Calculated properties

Zr2TiO6 (space group P21/c, monoclinic) | DFT-r2SCAN | V/N 11.2 Å3/atom
CaAl5P3 (space group R3m, rhombohedral) | DFT-r2SCAN | density 2.25 g cm⁻³ | formation energy ΔEcp relative to the most competing phases 160 meV atom⁻¹ | E_coh 3.87 eV atom⁻¹ | DOS at the Fermi level 0.07 per eV per atom
AuCrSnTe5 (space group P21/m, monoclinic) | r2SCAN+rVV10 | magnetic moment per atom 0.00 Bohr magnetons per atom
NiPd6Sb (100) surface (space group P4/nmm, tetragonal) | DFT-r2SCAN | work function 4.76 eV
vanadium(II) phosphate (space group Cmce, orthorhombic) | r2SCAN+U | bulk modulus 153 GPa
Cs20P6TeCl14 (space group P-3, trigonal) | DFT-r2SCAN | density 3.22 g cm⁻³ | formation energy ΔEcp relative to the most competing phases 58 meV atom⁻¹ | E_coh 3.04 eV atom⁻¹
barium sulfate (space group P6222, hexagonal) | DFT-HSE06 | calculated VBM–CBM gap 6.96 eV
NiFeHfO5 (space group Pca21, orthorhombic) | r2SCAN+U+rVV10 | magnetic moment per atom 0.16 Bohr magnetons per atom
Si2Se3 (space group P1, triclinic) | r2SCAN+rVV10 | density 3.43 g cm⁻³ | formation energy ΔEcp relative to the most competing phases 16 meV atom⁻¹ | E_coh 3.99 eV atom⁻¹
AuGeNbO5 (space group P3) | DFT-r2SCAN | formation energy from the elements -1.87 eV atom⁻¹
SrLa2CuO5 (space group C2/m) | DFT-r2SCAN | V/N 15.1 Å3/atom
Tl2HgCd3Te5 (space group Cm, monoclinic) | r2SCAN+rVV10 | density 7.02 g cm⁻³ | formation energy ΔEcp relative to the most competing phases 31 meV atom⁻¹ | E_coh 2.37 eV atom⁻¹
HfMnSn2 (space group P21) | DFT-r2SCAN | formation energy from the elements -0.13 eV atom⁻¹
beryllia (space group F-43m, cubic) | r2SCAN+rVV10 | V/N 6.8 Å3/atom; vs observed: BeO (P63mc): volume = 6.90 Å³/atom (diffraction)
ZnScO2 (space group Immm, orthorhombic) | DFT-r2SCAN | density 3.47 g cm⁻³ | formation energy ΔEcp relative to the most competing phases 241 meV atom⁻¹ | E_coh 5.37 eV atom⁻¹
MgPt3O4 (space group Cmmm, orthorhombic) | DFT-r2SCAN | bulk modulus 178 GPa
Mn4Ni3Al (space group Imm2, orthorhombic) | DFT-r2SCAN | density 7.07 g cm⁻³ | formation energy ΔEcp relative to the most competing phases 60 meV atom⁻¹ | E_coh 4.07 eV atom⁻¹ | DOS at the Fermi level 0.37 per eV per atom
NaZnBi6 (space group R-3m, rhombohedral) | DFT-r2SCAN | density 8.27 g cm⁻³ | formation energy ΔEcp relative to the most competing phases 36 meV atom⁻¹ | E_coh 2.10 eV atom⁻¹ | DOS at the Fermi level 0.20 per eV per atom
Heusler Ir2MnGa | LDA, by the generalised Bloch theorem | energy lowering from the most stable collinear to a spiral spin structure, calculated with generalised Bloch boundary conditions 0.0 meV per magnetic atom
Sr2Y2O5 (space group Pbam, orthorhombic) | DFT-r2SCAN | calculated VBM–CBM gap 3.82 eV
Ba2NiPdO4 (space group P21/m, monoclinic) | G0W0 with the Bethe-Salpeter equation (from r2SCAN) | calculated Eg^opt (G0W0+BSE) 1.38 eV | lowest direct exciton energy (G0W0+BSE) 1.43 eV | Eb (lowest singlet exciton, G0W0 QP levels) 1.23 eV
Fe3MoO6 (space group Ia-3) | DFT-HSE06 | V/N 10.7 Å3/atom
Sr3MgO4 (space group Pmmm) | r2SCAN+U | formation energy from the elements -2.89 eV atom⁻¹
calcium zirconium selenide (space group Cmcm, orthorhombic) | DFT-r2SCAN | V/N 24.7 Å3/atom